DFT results

InSeS [P2$_1$/c] was studied in r²SCAN+rVV10, where its volume equals 26 A^3/atom.
Within DFT (r2SCAN), BiCoTeO$_6$ [P-31c] is found to have a volume of 12 A^3/atom.
Within r²SCAN+rVV10, Cu$_3$Sn$_4$I [P-3m1] is found to have a volume of 23 A^3/atom.
Zn$_6$InAl$_8$Sb$_9$Te$_6$ [C2] was studied in r²SCAN+rVV10, where its volume equals 29 A^3/atom.
Mg$_2$CdSeS$_2$ [Cmc2$_1$] was studied in HSEsol, where its volume equals 24 A^3/atom.
Within r²SCAN+rVV10, bismuth antimonide (BiSb) [R-3c] is found to have a volume of 35 A^3/atom.
Li2Pd2In [P-3m1] was studied in r²SCAN+rVV10, where its volume equals 18 A^3/atom.
Within r²SCAN+rVV10, CsBa20O20 [Fmmm] is found to have a volume of 26 A^3/atom.
In experiments on SrBiO3 (P21/c), the volume is 15.38 Å³/atom (diffraction). Within DFT (r2SCAN), SrBiO3 [C2/m] is found to have a volume of 16 A^3/atom.
Lu$_2$O$_2$(CN$_2$) [P-3m1] was studied in DFT (r2SCAN), where its volume equals 13 A^3/atom.
In the lab, DyFeO3 (Pnma) shows a volume of 11.31 Å³/atom (293 K, diffraction). Within r²SCAN+U, perovskite dysprosium orthoferrite is found to have a volume of 11 A^3/atom.
Mg$_4$Ta$_6$Mo$_6$Zn$_2$C$_9$ [C2/m] was studied in r²SCAN-L, where its volume equals 14 A^3/atom.
Within r²SCAN+rVV10, ordered Bi$_2$Te$_{0.5}$Se$_{2.5}$ [R-3m] is found to have a volume of 30 A^3/atom.
La10C2O3N5 [C2/m] was studied in r²SCAN+rVV10, where its volume equals 18 A^3/atom.
Within hybrid DFT (HSE06), Li$_6$TaSb$_{17}$O$_{48}$ [P1] is found to have a volume of 11 A^3/atom.
In the lab, LiGaSiO4 (R3) shows a volume of 11.64 Å³/atom (diffraction). LiGaSiO4 [Imma] was studied in DFT (r2SCAN), where its volume equals 9 A^3/atom.
Within DFT (r2SCAN), HfTi2Au6 [Immm] is found to have a volume of 17 A^3/atom.
Cs$_2$BaHf$_2$O$_6$ [I4/mmm] was studied in DFT (r2SCAN), where its volume equals 19 A^3/atom.
ordered TiGe$_{0.25}$Si$_{1.75}$ [P-1] was studied in DFT (r2SCAN), where its volume equals 14 A^3/atom.
Cu$_2$ZnSiSe$_2$S$_2$ [C2] was studied in hybrid DFT (HSE06), where its volume equals 20 A^3/atom.
Within DFT (r2SCAN), ordered In$_{0.75}$Ga$_{0.25}$N [I-42m] is found to have a volume of 14 A^3/atom.
Within DFT (r2SCAN), Co$_{12}$Zn$_3$InN$_3$ [Amm2] is found to have a volume of 11 A^3/atom.
Within DFT (r2SCAN), Cs$_2$CaCl$_4$ [Pnma] is found to have a volume of 39 A^3/atom.
Measurements on Sr(NO3)2 (Pa-3) find a volume of 13.23 Å³/atom (diffraction). strontium nitrate (Sr(NO$_3$)$_2$) [Pa-3] was studied in DFT (r2SCAN), where its volume equals 13 A^3/atom.